Formula & Symmetry & System & experiment & Functional & Result \\
\hline
tetragonal MnFe$_3$Co$_2$Si$_2$ & P$\bar{4}$m2 & - & - & PBE & formation energy from the elements -0.36 eV/atom \\
orthorhombic Gd$_2$MoO$_6$ & Ccce & - & - & PBE & ρ 6.83 g/cm3; energy above the convex hull of competing phases -17 meV per atom; cohesive energy E$_c$ 6.50 eV/atom \\
triclinic C$_2$NS$_5$Cl & P1 & - & - & r2SCAN+D4 & formation energy from the elements 0.20 eV/atom \\
cubic Na$_2$O & Fm$\bar{3}$m & - & formation enthalpy -414.22 kJ/mol (298.15 K) & HSE06 & formation energy from the elements -1.20 eV/atom \\
tetragonal Cs$_2$LiLaSb$_2$ & P$\bar{4}$m2 & - & - & r2SCAN & formation energy from the elements -0.92 eV/atom \\
monoclinic MnV$_2$O$_5$ & C2/c & transition: Curie & - & r2SCAN & magnetic energy difference E$_{disordered}$ − E$_{ordered}$ 44 meV per spin; local magnetic moment size in the magnetically disordered state relative to the ordered state 93 %; pressure of the spin-disordered paramagnetic state relative to the magnetically ordered state -0.3 GPa \\
Cs2V2HBr5 & Amm2 & - & - & r2SCAN+U & formation energy from the elements -1.38 eV/atom \\
triclinic K$_2$Li$_3$Mn$_4$O$_{10}$ & P1 & - & - & r2SCAN+U & volume 11.9 Å3/atom \\
orthorhombic Sc$_2$S$_3$ & Pbcn & - & Sc2S3 (Fddd): formation enthalpy -1171.5 kJ/mol, or -2.4284 eV/atom (298 K) & r2SCAN+rVV10 & formation energy from the elements -2.14 eV/atom \\
calcite CaCO3 & R-3c & - & volume 12.26 Å³/atom (diffraction) & r2SCAN & volume 12.2 Å3/atom \\
CaYPdCu & P4/nmm & - & - & r2SCAN & formation energy from the elements -0.47 eV/atom \\
monoclinic CuCr$_2$O$_4$ & P2$_1$/c & - & CuCr2O4 (phase not stated): density 5.4 g/cm³ (tetragonal) & PBE+U & ρ 5.42 g/cm3 \\